DFT results

| Crystal | Symmetry | experiment | Method | Bulk modulus [GPa] |
|---|---|---|---|---|
| monoclinic NaLaHf2S6 | C2/m | - | r2SCAN meta-GGA | 28 |
| trigonal TiIr2Sn2 | P-3m1 | - | r2SCAN meta-GGA | 172 |
| Pb2OF2 | P42/nmc | - | r2SCAN+rVV10 | 39 |
| ThZrMn4 | Cmc21 | - | r2SCAN meta-GGA | 64 |
| cubic Eu3AsN | Pm-3m | - | r2SCAN meta-GGA | 60 |
| EuRhSb | Pnma | - | r2SCAN meta-GGA | 91 |
| orthorhombic Lu2Ni2Ge | Immm | - | r2SCAN meta-GGA | 115 |
| cubic NaIn2AlF6 | Fm-3m | - | DFT (PBE) | 42 |
| trigonal La2Pt4InPb | P-3m1 | - | r2SCAN meta-GGA | 110 |
| cubic Li2IrSb | F-43m | - | r2SCAN meta-GGA | 107 |
| hexagonal Mg3PtAu2Al3 | P-62m | - | r2SCAN meta-GGA | 91 |
| trigonal Rb2Na4O3 | P-3m1 | - | r2SCAN+rVV10 | 22 |
| monoclinic Y2Au3Si | Cm | - | r2SCAN meta-GGA | 110 |
| MnCrOs2O5F3 | Pmn21 | - | r2SCAN meta-GGA | 176 |
| MnFeO3(OH) | Pmn21 | - | r2SCAN+U | 181 |
| BaPt3B2 | P6/mmm | - | r2SCAN meta-GGA | 180 |
| cubic SrSiO3 | Pm-3m | bulk modulus = 211 GPa (diamond-anvil cell P-V data) | r2SCAN meta-GGA | 229 |
| CdTi(BO3)2 | R-3 | - | r2SCAN meta-GGA | 155 |
| orthorhombic Na2CdSe2 | Ibam | - | r2SCAN+rVV10 | 27 |
| K2PtAs2 | Cmmm | - | r2SCAN+rVV10 | 30 |
| orthorhombic YNiSi | Pnma | - | r2SCAN meta-GGA | 116 |
| orthorhombic Y2Ir5B4 | Cmmm | - | r2SCAN meta-GGA | 210 |
| cubic Mo3Ir | Pm-3n | - | DFT (PBE) | 282 |
| MnP-type NiSi | Pnma | bulk modulus = 165 GPa (powder, 300 K, synchrotron X-ray diffraction in a diamond anvil cell) | r2SCAN meta-GGA | 181 |
| Pt3B | Imma | - | r2SCAN meta-GGA | 194 |
| hexagonal V2BP | P63/mmc | - | r2SCAN meta-GGA | 211 |
| hexagonal NbMnSi | P-62m | - | DFT (PBE) | 184 |
| scheelite ZrGeO4 | - | bulk modulus = 238 GPa (high-pressure angle-dispersive powder X-ray diffraction) | r2SCAN+rVV10 | 234 |
| monoclinic Ge5P4 | C2/m | - | r2SCAN meta-GGA | 23 |
| hexagonal Ni3GaSb | P-6m2 | - | r2SCAN meta-GGA | 159 |
| cubic GdHg2Cd | Fm-3m | - | r2SCAN meta-GGA | 71 |
| rhombohedral LiMo2S4F | R3m | - | r2SCAN+rVV10 | 55 |